First-principles data

C$_8$H$_9$NSe in P-1, under biaxial strain of -0.75% in the (001) plane
functional: HSE06+D3(BJ)
calculated band gap: 2.9 eV

zinc tungstate in P2/c, under biaxial strain of +2% in the (010) plane
functional: hybrid DFT (HSE06)
cell volume per atom: 11 Å^3/atom
experiment: unstrained ZnWO4 (P2/c): volume = 11.03 Å³/atom (diffraction)

C9H7N3OTe in P-1
functional: rVV10
calculated minimum vertical band gap: 1.705 eV

Sn$_2$Pb$_2$GeSTe$_4$ in Imm2
functional: DFT (r2SCAN)
distance from Te to its farthest first-shell neighbor: 3.476 angstrom

MgHgSe2 in Pm
functional: hybrid DFT (HSE06)
relative energy E$_{rel}$ (reference: Cm ordering): 0.489 meV atom⁻¹

Na2BaBe2F8 in R-3m
functional: DFT (r2SCAN)
CBM effective mass: 0.56 m0

La$_4$CuO$_7$ in C2/m
functional: MACE-MPA-0 (machine-learned potential)
bulk modulus B$_0$: 116 GPa

zinc disulfate in P-1
functional: DFT (PBEsol)
calculated minimum vertical band gap: 4.794 eV

CdGaSiN$_3$ in Cc
functional: DFT (r2SCAN)
strong-absorption onset (α = 10 μm⁻¹): 3.853 eV
reflectance (589 nm): 16.58 %
index of refraction at 589 nm: 2.374
extinction coefficient k at 589 nm: 0.000
index of refraction at 193 nm: 2.505
extinction coefficient k at 193 nm: 1.019

Mn$_2$CoSn in F-43m, at a pressure of 10 GPa
functional: LAK
net magnetic moment μ: 2.2 Bohr magnetons per atom
experiment: Mn2CoSn (F-43m) at ambient pressure: saturation moment per atom = 0.745 μB (polycrystal, 5 K, SQUID)

Ta$_2$Pt$_3$S$_4$Se$_6$ in P3m1
functional: HSE06+D3(BJ)
calculated band gap: 0.0 eV

Sn$_3$Pb$_4$SeTe$_6$ in C2/m
functional: PET-OMat-S (machine-learned potential)
bulk modulus B$_0$: 39 GPa

C$_{10}$H$_{10}$O$_4$S$_2$ in P-1, at a pressure of 4 GPa
functional: MGGAC
directionally averaged hole effective mass (harmonic mean): 1.252 m0

Gd$_2$CoAl$_4$Si$_2$ in I4/mmm, [110]–[001] shear strain: +3%
functional: DFT (r2SCAN)
net magnetic moment μ: 1.6 Bohr magnetons per atom

Co$_2$SiGe in P2$_1$
functional: SevenNet-0 (machine-learned potential)
bulk modulus B$_0$: 176 GPa

Y$_4$Ru$_4$Ga in C2/m
functional: DFT (PBEsol)
bulk modulus B$_0$: 98 GPa

SnSi$_4$Ge$_4$C in Cm
functional: DFT (PBEsol)
cell volume per atom: 20 Å^3/atom

Ba$_2$FePtO$_6$ in Fm-3m
functional: MS2
net magnetic moment μ: 0.6 Bohr magnetons per atom

Ge$_4$SO$_7$ in R3
functional: hybrid DFT (HSE06)
calculated minimum vertical band gap: 1.401 eV

La$_{12}$Sn$_3$Al in P4/mmm
functional: HSE12+SOC
D(E) averaged from about 0.4 eV below to about 0.4 eV above E$_F$: 0.945 states/eV per atom

Y$_2$CuZn$_4$Ga$_3$ in P-4m2, +2% (100) biaxial strain, out-of-plane dimension fixed
functional: hybrid DFT (HSE06)
calculated band gap: 0.0 eV

PtAuAg$_2$ in R-3m
functional: DFT (PBEsol)
enthalpy of formation: 0.0 eV/atom

Zr$_3$PtNiCuAl$_3$ in P-6
functional: HISS
calculated band gap: 0.0 eV

Pt2FeNi in Imm2
functional: DFT (r2SCAN)
net magnetic moment μ: 1.2 Bohr magnetons per atom

HgMg$_4$S$_5$ in I-4
functional: hybrid DFT (HSE06)
enthalpy of formation: -1.3 eV/atom

trimanganese silicide in Pm-3m
functional: DFT (PBEsol)
net magnetic moment μ: 1.2 Bohr magnetons per atom

Bi2Se3 in P-421c
functional: DFT (r2SCAN)
strong-absorption onset (α = 10 μm⁻¹): 1.739 eV
reflectance (589 nm): 47.32 %
index of refraction at 589 nm: 4.454
index of refraction at 193 nm: 0.899
extinction coefficient k at 193 nm: 1.528

Zr$_4$N$_2$SbS in P-6m2
functional: DFT (r2SCAN)
enthalpy of formation: -1.5 eV/atom

NaAc$_2$FeS$_6$ in Fm-3m
functional: BEEF-vdW
net magnetic moment μ: 0.3 Bohr magnetons per atom

Sc$_6$Sn$_2$As in P-62m
functional: DFT (PBEsol)
enthalpy of formation: -0.8 eV/atom

MoCo$_2$Ti in I4/mmm
functional: DFT (PBEsol)
cell volume per atom: 12 Å^3/atom

CaAuBi in P63/mmc, at 4 GPa
functional: DFT (r2SCAN)
cell volume per atom: 25 Å^3/atom
experiment: CaAuBi (F-43m) at ambient pressure: volume = 26.80 Å³/atom (diffraction)